Simulation summary

MgZnSn2Sb4 (I-4) | MACE-MPA-0 (machine-learned potential) | minimum optical phonon frequency ω_min at the Γ point (imaginary modes negative): 39.55 cm⁻¹
La2Cu2I (P-6m2), on the lattice of La2Ni2I | PBE | computed VBM–CBM gap: 0.0 eV
tungsten molybdenum silicide (W2MoSi6) (C222), external pressure of 2.5 GPa | PET-OMat-S+D3(BJ) (machine-learned potential) | minimum optical phonon frequency ω_min at the Γ point (imaginary modes negative): 149.9 cm⁻¹
W2Se3Te (P3m1) | PET-OMat-S (machine-learned potential) (remark: doubtful: it includes the strain energy of another functional's geometry) | heat of formation: -0.4 eV/atom
ZrHfO4 (P-4m2) | AM05 | computed VBM–CBM gap: 4.2 eV
NbP (P63/mmc) | PBE | incompressibility: 185 GPa; vs lab value: NbP (I41md): bulk modulus 207 GPa (synchrotron XRD in a diamond anvil cell)
SnPb2CGe2 (P3m1) | rev-vdW-DF2 | near-Fermi-level density of states (DOS, window half-width ≈ 0.2 eV): 0.398 states/eV per atom
rutile-type silicon dioxide | PBEsol (remark: doubtful) | ΔE (vs. P3221 phase): 59.10 meV atom⁻¹